| Formula | Symmetry | System | Method | Average volume per atom [Å^3/atom] | experiment |
|---|---|---|---|---|---|
| cubic Au2 Mg1 Sc1 | Fm-3m | - | SevenNet-l3i5 (machine-learned potential) | 18.9 | - |
| Cs2RbGaF6 | C2/m | - | PET-MAD-S 1.6+D3(BJ) (machine-learned potential) | 18.9 | - |
| trigonal C6 Nb1 Ti5 | P-3m1 | uniaxial [0001] strain of -1.5% | r²SCAN | 10.2 | - |
| In2AlP2As | Cm | - | PBEsol | 24.4 | - |
| orthorhombic Fe1 V4 W1 | Cmmm | - | PET-OMat-S (machine-learned potential) | 13.3 | - |
| ilmenite CdSnO3 | - | - | r2SCAN+D3(BJ)-ATM | 12.9 | - |
| tetragonal Ag2 Mg1 S4 Si1 | I-42m | - | PBEsol | 21.1 | - |
| Y2B3C | Imm2 | - | r²SCAN | 11.3 | - |
| KHg2AlS4 | I222 | at 0.5 GPa | r²SCAN | 25.6 | - |
| orthorhombic Cs1 O1 | Cmce | - | LDA | 23.9 | Cs1 O1 (Immm): volume 26.11 Å³/atom (diffraction) |
| orthorhombic As4 Ga4 In1 Sb1 | Imm2 | - | PBEsol | 24.9 | - |
| tetragonal B2 Mo3 | P4/mbm | - | r2SCAN+D3(BJ)+SOC | 11.2 | - |
| hexagonal Au1 Ge1 Sc1 | P63mc | uniaxial [11-20] strain of +0.5% | MS-PBEl | 18.7 | unstrained Au1 Ge1 Sc1 (P63mc): volume 18.34 Å³/atom (diffraction) |
| hexagonal Ru3 Ta1 | P63/mmc | - | PBEsol | 14.3 | - |
| tetragonal F1 Gd1 O1 | P4/nmm | - | PBEsol | 12.0 | - |
| rock salt MgTe | - | (111)-plane biaxial strain: +3% | r²SCAN | 27.4 | unstrained MgTe (P63mc): volume 33.00 Å³/atom (diffraction) |
| α-As | - | uniaxial [11-20] strain of -3% | HSE06+D3(BJ) | 20.0 | unstrained As (R-3m): volume 21.53 Å³/atom (diffraction) |
| Ca2PtN2 | I4/mmm | - | PBEsol | 15.6 | - |
| Si2Se | Cmcm | at 2 GPa | r2SCAN+rVV10 | 21.8 | - |
| monoclinic O7 Sc2 Sn1 Ti1 | Cm | - | MACE-MPA-0 (machine-learned potential) | 14.1 | - |
| monoclinic Hg1 Mg2 S3 | Cm | - | HSE06 | 23.8 | - |
| orthorhombic Mg3 O4 Zn1 | Pmm2 | - | PBEsol | 11.1 | - |
| orthorhombic Ca1 La1 Pd1 | Cmcm | - | BEEF-vdW | 32.3 | - |
| HfTiPtS6 | P3m1 | - | BEEF-vdW | 22.3 | - |